{"formula": "SbAs₃", "sg": "R3m", "xc": "PET-OMat-S (machine-learned potential)", "remark": "doubtful: the cell and its end members may not have kept one structure", "mixing energy relative to Sb and As in the R3̄m structure [meV per atom]": 9.423}
{"formula": "NbWS₄", "sg": "Pm", "xc": "PBE+D3(BJ)", "electronic DOS in a window of about ±0.2 eV centered on the Fermi energy [states/eV per atom]": 0.440}
{"formula": "NiSi (nickel monosilicide)", "sg": "Pmmn", "xc": "DFT (PBE)", "electronic DOS in a window of about ±0.4 eV centered on the Fermi energy [states/eV per atom]": 0.276}
{"formula": "hexagonal close-packed lutetium(0001) surface", "case": "5.5 Å film", "xc": "DFT (PBE)", "calculated band gap Eg [eV]": 0.00, "observed": "bulk Lu (P63/mmc): band gap = 0 eV (a metal, no gap)"}
{"formula": "Ge₂Sb₂Se₂TeS₂", "sg": "Cm", "xc": "DFT (PBEsol)", "remark": "doubtful: it includes the strain energy of another functional's geometry", "E_f [eV per atom]": -0.16}
{"formula": "CuAl₃(0 1 0) surface", "sg": "C2/m", "case": "8.4 Å film", "xc": "EAM (force field)", "surface energy [J m⁻²]": 1.26}
{"formula": "stishovite (silica)", "sg": "P4₂/mnm", "case": "(1 0 0) surface, 8.5 Å film", "xc": "MS2", "CBM depth below vacuum [eV]": 3.90, "observed": "SiO2 (amorphous): electron affinity = 0.9 eV (298 K)"}
{"formula": "InAlN2", "sg": "P3m1", "case": "neutral Al vacancy, 36-atom cell", "xc": "DFT (PBEsol)", "remark": "doubtful: the moment doesn't fit the electron count, so bands are partly filled on this k-mesh", "calculated width of the largest electronic gap close to EF [eV]": 0.689, "calculated gap between the highest occupied and lowest unoccupied levels [eV]": 0.000, "observed": "Al0.5In0.5N (alloy, wurtzite, P63mc): optical gap = 2.56 eV (film, sputtered on sapphire, degenerate n-type 10^20-10^21 cm-3, Burstein-Moss shifted)"}
{"formula": "Sn₂GeSiO₈", "sg": "P2/m", "case": "neutral Sn vacancy, 48-atom cell, from the pure elements", "xc": "DFT (PBEsol)", "E_form [eV]": 10.90}
{"formula": "CsMgCl₃ (cesium magnesium chloride)", "sg": "P6₃/mmc", "xc": "PET-OMAD-S (machine-learned potential)", "volume [Å³ per atom]": 27.6}
{"formula": "WMoN₂", "sg": "P3m1", "xc": "MS2", "electronic DOS in a window of about ±0.4 eV centered on the Fermi energy [states/eV per atom]": 0.369}
{"formula": "Mg2H2O3", "sg": "P-3m1", "case": "sheet, 1 layer", "xc": "DFT (LDA)", "CBM depth below vacuum [eV]": 1.19}
{"formula": "SiC", "sg": "R3m", "case": "neutral Li interstitial, under +2% of biaxial strain in the (111) plane, 54-atom cell, C-rich", "xc": "PBE+D3(BJ)", "remark": "doubtful: it includes the strain energy of another functional's geometry", "E_form [eV]": 1.14}
{"formula": "Ti3Hf2C2N3", "sg": "Cm", "xc": "DFT (PBE)", "remark": "doubtful: it includes the strain energy of another functional's geometry", "E_f [eV per atom]": -1.48}
{"formula": "LiSbTe₂(101̄0) surface", "sg": "P3̄m1", "case": "7.4 Å film", "xc": "optB88-vdW", "CBM depth below vacuum [eV]": 4.33}
{"formula": "Na2Mg2SbAs", "sg": "Pmma", "case": "Se substituting for Sb, 1 in 4", "xc": "DFT (r2SCAN)", "remark": "doubtful: it includes the strain energy of another functional's geometry", "substitution energy E_sub [eV]": -0.22}
{"formula": "In₃Ga₂AlP₆", "sg": "Cm", "case": "N incorporated on the P sublattice (site 4 of 6), 1 in 18", "xc": "AM05", "calculated width of the largest electronic gap close to EF [eV]": 0.676, "calculated gap between the highest occupied and lowest unoccupied levels [eV]": 0.676}
{"formula": "Cs₅RbCl₆", "sg": "P3̄m1", "case": "neutral H at an interstitial site, 36-atom cell, from the pure elements", "xc": "DFT (LDA)", "remark": "doubtful: it includes the strain energy of another functional's geometry", "E_form [eV]": 2.12}
{"formula": "PtPdCo₂(1 1 0) surface", "sg": "Pmmm", "case": "8.7 Å film", "xc": "RPBE", "calculated band gap Eg [eV]": 0.00}
{"formula": "Mg2CdZn3S6", "sg": "P3m1", "case": "Cu substituting for Mg (site 2 of 2), 1 in 6", "xc": "DFT (PBE)", "remark": "doubtful: the moment doesn't fit the electron count, so bands are partly filled on this k-mesh", "total spin moment per cell [μB]": 0.554, "largest on-site spin moment [μB]": 0.224}
{"formula": "CdHgSTe", "sg": "P3m1", "xc": "DFT (PBEsol)", "remark": "doubtful", "G_VRH [GPa]": 11.83, "Hill-averaged Young's modulus [GPa]": 32.78, "elastic constant C11 [GPa]": 62.17, "elastic constant C12 [GPa]": 42.70, "elastic constant C13 [GPa]": 34.10, "elastic constant C33 [GPa]": 83.13}
{"formula": "Al₃AsSb₂", "sg": "Cm", "case": "neutral Al on the As site, 30-atom cell, from the pure elements", "xc": "DFT (PBEsol)", "remark": "doubtful", "E_form [eV]": 2.98}
{"formula": "BiSbSeTe₂", "sg": "Pm", "xc": "HSE06@PBE", "calculated smallest valence-to-conduction band gap at the same k-point [eV]": 0.463}
{"formula": "MgO (magnesium oxide)", "sg": "Fm3̄m", "case": "neutral interstitial O, 54-atom cell", "xc": "DFT (PBEsol)", "maximum host-atom displacement [Å]": 0.698}